DFT results

r²SCAN gives Sc₂MgRu [P4/mmm] a cell volume per atom of 20.2 A^3/atom.
r²SCAN predicts that TlBiF₆ [R-3] has a cell volume per atom of 16.6 A^3/atom.
r²SCAN+rVV10 predicts that Rb2Ge2Si2O7 [R-3m] has a cell volume per atom of 16.1 A^3/atom.
r²SCAN predicts that LiRuAl₂ [Fm-3m] has a cell volume per atom of 13.4 A^3/atom.
vdW-DF3-opt2 predicts that Y₂IrBr₂ [P6₃/mmc] has a cell volume per atom of 27.0 A^3/atom.
r²SCAN predicts that CsCl-type VMn has a cell volume per atom of 13.2 A^3/atom. In experiments on it, the volume is 12.19 Å³/atom (diffraction).
r²SCAN+rVV10 predicts that Cs2SrP6 [P6/m] has a cell volume per atom of 30.1 A^3/atom.
r²SCAN predicts that MgNi2B2 [I4/mmm] has a cell volume per atom of 9.8 A^3/atom.
r²SCAN+rVV10 predicts that Ta3Te2 [P4/nmm] has a cell volume per atom of 22.5 A^3/atom.
r²SCAN+rVV10 gives AlSiTe3 [P-31m] a cell volume per atom of 29.2 A^3/atom.
r²SCAN predicts that CdIn3 [R-3m] has a cell volume per atom of 25.8 A^3/atom.
r²SCAN+rVV10 gives AlB [P6₃/mmc] a cell volume per atom of 10.5 A^3/atom.
vdW-DF-cx gives TeI [P-3m1] a cell volume per atom of 37.9 A^3/atom. Experimentally, TeI (P-1) has a volume of 38.41 Å³/atom (diffraction).
r²SCAN predicts that Hf₂NbN₃ [P-3m1] has a cell volume per atom of 11.3 A^3/atom.
r²SCAN+rVV10 gives BeP₂O₆ [C2] a cell volume per atom of 13.9 A^3/atom. In experiments on BeP2O6 (P21/c), the volume is 11.51 Å³/atom (diffraction).
r²SCAN+rVV10 predicts that SrPb [Cmcm] has a cell volume per atom of 35.8 A^3/atom. When it is measured, the volume is 35.66 Å³/atom (diffraction).
r²SCAN predicts that TaRuAs [F-43m] has a cell volume per atom of 17.4 A^3/atom.
r²SCAN predicts that Ca₃GeO [P-62c] has a cell volume per atom of 21.1 A^3/atom. In the lab, Ca3GeO (Pm-3m) shows a volume of 21.14 Å³/atom (diffraction).
vdW-DF-cx predicts that SrCaCu₂O₄ [I4/mmm] has a cell volume per atom of 12.3 A^3/atom.
r²SCAN gives MgSc₆S₈ [P6₃mc] a cell volume per atom of 19.0 A^3/atom.
r²SCAN gives Sc2IrAu [Fm-3m] a cell volume per atom of 17.9 A^3/atom.
r²SCAN+U gives Cs₂MnVI₆ [Fm-3m] a cell volume per atom of 39.6 A^3/atom.
r²SCAN predicts that BaCr2O7 [C2/c] has a cell volume per atom of 16.0 A^3/atom. In the lab, BaCr2O7 (C2/c) shows a volume of 16.02 Å³/atom (diffraction).
r²SCAN predicts that BaBeSiO₄ [R3] has a cell volume per atom of 13.7 A^3/atom.
r²SCAN+rVV10 gives MgGa₂Br₈ [P-3] a cell volume per atom of 32.1 A^3/atom.
r²SCAN+D4 gives Cd₃Ti₄S₈Cl₆ [P-3] a cell volume per atom of 22.6 A^3/atom.
r²SCAN predicts that Ni3CdH [Pm-3m] has a cell volume per atom of 10.3 A^3/atom.
r²SCAN+rVV10 predicts that NaAl2Si2 [P-3m1] has a cell volume per atom of 21.2 A^3/atom.
rev-vdW-DF2 predicts that Ag2WS4 [I-42m] has a cell volume per atom of 24.2 A^3/atom.
vdW-DF-cx predicts that BiClF2 [R3m] has a cell volume per atom of 18.2 A^3/atom.
r²SCAN+rVV10 gives RbZn₂Bi₂ [I4/mmm] a cell volume per atom of 29.8 A^3/atom.
r²SCAN+D4 predicts that Th(CN2)2 [I4/mmm] has a cell volume per atom of 13.3 A^3/atom.